DFT results

| crystal | space group | system | theory | remark | result | measured |
|---|---|---|---|---|---|---|
| karrooite (MgTi$_{2}$O$_{5}$) | Cmcm | - | rigid-ion Morse (force field) | - | volume 12 Å³/atom | volume = 11.37 Å³/atom (diffraction) |
| LiErSe$_{2}$ | R$\bar{3}$m | - | DFT (PBE) | doubtful | density of states within about 0.2 eV of the Fermi level 3.807 states/eV per atom; spin polarisation near the Fermi level -97.30 % | - |
| TiS2 | P-3m1 | - | GFN1-xTB (tight binding) | doubtful: it relaxed to a cell whose proportions differ from the given one's by over 8%; without LO-TO splitting | highest zone-center phonon 312 cm-1 | - |
| InGaPAs | Pmm2 | (001) biaxial strain, ε = +0.75% | DFT (PBE) | - | volume 25 Å³/atom | - |
| NbW$_{2}$Mo | P2/m | (001) biaxial strain, ε = +1% | DFT (r2SCAN) | - | longest distance from Mo to its first shell of neighbours 2.791 Å; strain normal to the (001) plane -0.898 % | - |
| BaCaTi$_{2}$O$_{6}$ | Amm2 | - | DFT (PBE) | - | electron effective mass 0.80 m_e | - |
| ZnS | P3m1 | +2.4% uniaxial strain along [1-100] | Stillinger-Weber (force field) | - | volume 20 Å³/atom | unstrained ZnS (10-layer polytype, P63mc): volume = 19.76 Å³/atom (diffraction) |
| LiEuHfWO6 | F-43m | - | DFT (PBEsol) | - | density 8.102 g/cm³; mean distance to the nearest neighbour 2.124 Å; lattice constant a 7.969 Å; mean distance from the Li site to its 12 nearest neighbours 2.818 Å | - |
| In3ScAl2N6 | P31m | -2.4% uniaxial strain along [11-20] | AM05 | - | electron effective mass 0.19 m_e | - |
| Cd$_{3}$ZnS$_{4}$ | Cm | - | DFT-LDA | - | volume 23 Å³/atom | - |
| PdCuNiSn | F$\bar{4}$3m | - | PET-OMAD-S (machine-learned potential) | - | volume 14 Å³/atom | - |
| Li$_{4}$In$_{2}$GaAs | R$\bar{3}$m | - | DFT (PBEsol) | - | density of states within about 0.2 eV of the Fermi level 0.287 states/eV per atom | - |
| hcp Li | - | - | DFT (PBEsol) | - | density of states within about 0.2 eV of the Fermi level 0.491 states/eV per atom; mean Fermi velocity 7.873 10⁵ m/s | - |
| Zr$_{2}$CN | P4/mmm | uniaxial strain ∥ [001]: +3% | DFT (r2SCAN) | - | volume 13 Å³/atom | - |
| hcp Cd | - | uniaxial strain ∥ [11$\bar{2}$0]: +2.25% | DFT (r2SCAN) | - | lowest optical phonon at the zone centre (negative if imaginary) 31.58 cm⁻¹ | - |
| ZrO$_{2}$ | P4$_{2}$/nmc | (001) biaxial strain, ε = +1.2% | GW (G₀W₀@PBE) | - | calculated smallest direct gap 5.385 eV | ZrO2 (tetragonal, P42/nmc): smallest direct gap = 5.87 eV (film, nanostructure, 5 nm layers in Al2O3 nanolaminate, Al2O3 absorption subtracted, optical transmission and reflection) |
| ScAsSe$_{2}$Te | R3m | - | PET-OMat-S+D3(BJ) (machine-learned potential) | - | lowest optical phonon at the zone centre (negative if imaginary) 53.87 cm⁻¹ | - |
| cubic KCaF$_{3}$ | - | - | DFT (PBE) | - | calculated band gap 6.1 eV | KCaF3 (Pnma): band gap = 10.86 eV |
| ScBN$_{2}$ | Cm | - | DFT-LDA | doubtful: it includes the strain energy of another functional's geometry | formation energy -1.6 eV/atom | - |
| Sc2GeSnO6 | R3 | - | MACE-MPA-0 (machine-learned potential) | - | formation energy -2.5 eV/atom | - |
| Zn$_{2}$SnGeO$_{6}$ | R3 | - | DFT (PBEsol) | - | volume 10 Å³/atom | - |
| ScGa$_{2}$AlSe$_{6}$ | R3 | - | DFT (PBE) | - | electron effective mass 0.13 m_e | - |
| antiperovskite Co$_{3}$SnC | - | (001) biaxial strain, ε = -1.2% | DFT (r2SCAN) | - | density of states within about 0.2 eV of the Fermi level 0.394 states/eV per atom; spin polarisation near the Fermi level -38.54 %; largest spin moment on one atom 1.026 μB | - |
| CaZnO$_{2}$ | P3m1 | - | rigid-ion Morse (force field) | - | volume 15 Å³/atom | - |